Simulation summary

## NaLiSeO4 [I-4]
GW (G0W0 from HSE06) results
calculated max. energy gap near E_F: 8.230 eV
calculated E_LUMO − E_HOMO: 8.230 eV

## Ca1 N2 Ti1 [Pmmn], phosphorus-on-nitrogen substitution (6-fold site), 1 in 16
BLYP results
remark: doubtful: it includes the strain energy of another functional's geometry
substitution energy E_sub: 1.47 eV

## Ag8 Au2 Zn1 (001) [C2/m], 12.3 Å film
r2SCAN meta-GGA results
DOS within ~0.2 eV of E_F: 0.267 states/eV per atom

## Hf1 S1 Se3 Sn1, neutral selenium vacancy (site 2 of 3) in a sheet, 24-atom cell, from the pure elements
MS1 results
remark: doubtful: it includes the strain energy of another functional's geometry
energy of formation: 0.96 eV

## Hf3 Mg5 (110) [P4/mmm], 11.0 Å film
DFT (PBEsol) results
surface energy γ: 1.23 J m-2

## La2Pd4GaAs3 [P-4m2], neutral As-on-Pd antisite (site 2 of 3), 30-atom cell
DFT (PBEsol) results
DOS within ~0.4 eV of E_F: 0.425 states/eV per atom

## Mo1 N2 W2 Zr1 (110) [P4mm], 4.3 Å film
rev-vdW-DF2 results
remark: doubtful
DOS within ~0.2 eV of E_F: 0.920 states/eV per atom

## ordered Hf0.8Zr0.2SSe [Cm]
r2SCAN+rVV10 results
hole conductivity effective mass (directional harmonic mean): 0.314 m_e

## Ga2 S4 Sb1 (100) [I4/m], 3.6 Å film
r2SCAN meta-GGA results
surface energy γ: 0.42 J m-2

## NbSe2Br2 [C2/m], sheet, 1 layer
DFT-LDA results
electron affinity (EA): 4.25 eV

## chalcopyrite silver indium selenide [I-42d]
r2SCAN meta-GGA results
V/N: 28.1 Å³ per atom
observed: volume 27.00 Å³/atom (diffraction)

## TaTiCo4Al10 [C2/m]
DFT (PBEsol) results
remark: doubtful: the cell and its end members may not have kept one structure
ΔE_mix vs. P2/m TiCo2Al5 and P2/m TaCo2Al5: 0.146 meV per atom

## BiIn3S6 [P21/m], (010) surface, 3.9 Å film
DFT (PBEsol) results
VBM depth below vacuum: 6.14 eV

## Ba1 Cu1 Pd1 Sb2 [P4/nmm]
HSE06 hybrid DFT results
DOS within ~0.4 eV of E_F: 0.330 states/eV per atom

## Au1 C1 Zr2 [P21/m], neutral carbon vacancy, 32-atom cell
HSE06 hybrid DFT results
DOS within ~0.4 eV of E_F: 0.456 states/eV per atom

## Pd5 Sc1 Te1 [P4/mmm], phosphorus-on-tellurium substitution, 1 in 4
r2SCAN-L results
remark: doubtful: it includes the strain energy of another functional's geometry
substitution energy E_sub: -0.32 eV